DFT results

Formula & Symmetry & Case & Method & Remark & Result & expt. \\
\hline
La2NiZnSb4 & P-4m2 & - & revTPSS & doubtful: it includes the strain energy of another functional's geometry & formation energy -0.8 eV/atom & - \\
PdCrO$_2$ & C2/m & -0.75% biaxial strain in the (010) plane & DFT-PBE & - & longest Pd–neighbour distance in the first coordination sphere 2.013 angstrom; out-of-plane strain normal to (010) 0.640 % & - \\
Pb$_5$S$_3$Se$_2$ & R$\bar{3}$m & +3% biaxial strain in the (0001) plane & RPBE & - & volume 30 Å^3/atom & - \\
MoGeSi & I4mm & - & DFT-r2SCAN & doubtful: it includes the strain energy of another functional's geometry & formation energy -0.3 eV/atom & - \\
In$_2$GeSiO$_7$ & Cm & - & DFT (LDA) & - & computed E$_g$ (direct) 2.118 eV & - \\
zirconium titanate (ZrTiO$_4$) & Cmmm & +2% uniaxial strain along [100] & optB88-vdW & - & computed band gap 2.1 eV & unstrained ZrTiO4 (alloy, Pbcn): band gap 3.65 eV (diffuse reflectance at room temperature) \\
rocksalt scandium(III) nitride & - & +1.5% biaxial strain in the (001) plane & DFT-PBE & - & computed band gap 0.0 eV & unstrained ScN (Fm-3m): band gap 0.9 eV \\
In$_3$Al$_2$BP$_6$ & Cm & - & DFT-PBE & - & electron effective mass 0.43 m₀ & - \\
GeSnC & P3m1 & - & MACE-MPA-0 (machine-learned potential) & - & volume 18 Å^3/atom & - \\
MnGa & P213 & - & DFT-r2SCAN & doubtful: it includes the strain energy of another functional's geometry & formation energy -0.1 eV/atom & - \\
Sr$_2$ZrRuO$_6$ & P4/mmm & - & DFT (LDA) & doubtful & formation energy -3.0 eV/atom & - \\
Mg$_2$Cd$_2$Se$_3$Te & Cm & - & PBE+D3(BJ) & - & electron effective mass 0.14 m₀ & - \\
Al$_2$GaP$_2$As & P3m1 & +3% biaxial strain in the (10-10) plane & GW (G0W0 from PBE) & - & computed E$_g$ (direct) 1.541 eV & - \\
osbornite (titanium(III) nitride) & - & - & revTPSS & - & density of electronic states g(E) within roughly 0.2 eV on either side of the Fermi level 0.410 states/eV per atom; avg. Fermi velocity v$_F$ 7.262 10⁵ m/s & - \\
GaAl$_3$B$_2$P$_6$ & Cm & -3% biaxial strain in the (100) plane & DFT-PBE & - & electron effective mass 0.32 m₀ & - \\
CuAlCl$_2$Br$_2$ & Cm & -2% uniaxial strain along [010] & PET-OMat-S+D3(BJ) (machine-learned potential) & - & strain energy 2.122 meV/atom; uniaxial stress (tension positive) -1.505 GPa & - \\